Q: What does PET-OMat-S (machine-learned potential) give for GeTaCSn (P3m1) (remark: without LO-TO splitting)?
A: The highest zone-center phonon frequency is 638 cm-1.

Task: estimate the DFT (PBE) result for NaLiC2 (Imm2) (+3% biaxial strain in the (010) plane, other dimensions held) (remark: without LO-TO splitting).
Answer: highest zone-center phonon frequency 1867 cm-1

Q: What does DFT (PBE) give for B1 LuTe (remark: without LO-TO splitting)?
A: The highest zone-center phonon frequency is 142 cm-1.

Task: estimate the PET-MAD-S 1.6 (machine-learned potential) result for Mg₂Br₃I (P6̄m2) (remark: without LO-TO splitting).
Answer: highest zone-center phonon frequency 289 cm-1

Q: What does DFT (PBE) give for MgZnO2 (P-4m2) (remark: without LO-TO splitting)?
A: The highest zone-center phonon frequency is 516 cm-1.

Q: What does MACE-MPA-0 (machine-learned potential) give for LuBiTi₂O₆ (P4/mmm) (remark: without LO-TO splitting)?
A: The highest zone-center phonon frequency is 640 cm-1.

Task: estimate the r²SCAN+rVV10 result for GaAlAsSb (R3m) (+1.6% (0001) biaxial strain) (remark: without LO-TO splitting).
Answer: highest zone-center phonon frequency 324 cm-1

Q: What does PW91 give for fluorite-type CoSi₂ (pressurized to 12 GPa) (remark: without LO-TO splitting)?
A: The highest zone-center phonon frequency is 367 cm-1.

Q: What does DFT (PBEsol) give for Si₄GeCSn₂ (Pm) (remark: without LO-TO splitting)?
A: The highest zone-center phonon frequency is 628 cm-1.

Task: estimate the DFT (PBEsol) result for K₂PtC₂ (P3̄m1) (remark: without LO-TO splitting).
Answer: highest zone-center phonon frequency 1795 cm-1
When it is measured, the highest zone-centre phonon is 1840 cm⁻¹ (powder, Raman).

Task: estimate the r2SCAN meta-GGA result for galena (PbS) (Fm-3m) (remark: without LO-TO splitting).
Answer: highest zone-center phonon frequency 47 cm-1
Experiment gives it a highest zone-centre phonon of 65 cm⁻¹ (at 300 K).

Q: What does r2SCAN meta-GGA give for a freestanding sheet of As₂Se₃ (remark: doubtful: it relaxed to a cell whose proportions differ from the given one's by over 8%; without LO-TO splitting)?
A: The highest zone-center phonon frequency is 292 cm-1.

Q: What does r2SCAN meta-GGA give for cubic TiH₂ (uniaxial strain ε = -1.2% along [111]) (remark: without LO-TO splitting)?
A: The highest zone-center phonon frequency is 1358 cm-1.

Task: estimate the SevenNet-0+D3(BJ) (machine-learned potential) result for AsI₃ (R3̄) (remark: without LO-TO splitting).
Answer: highest zone-center phonon frequency 184 cm-1
Experimentally, it has a highest zone-centre phonon of 216 cm⁻¹ (solid-state vibrational spectra).

Task: estimate the DFT (PBEsol) result for LiNbO₃ (Amm2) (remark: without LO-TO splitting).
Answer: highest zone-center phonon frequency 710 cm-1
When LiNbO3 (R-3) is measured, the highest zone-centre phonon is 738 cm⁻¹ (powder, Raman scattering).

Task: estimate the GFN1-xTB (tight binding) result for B2NP (P3m1) (+1% uniaxial strain along [1-100]) (remark: without LO-TO splitting).
Answer: highest zone-center phonon frequency 933 cm-1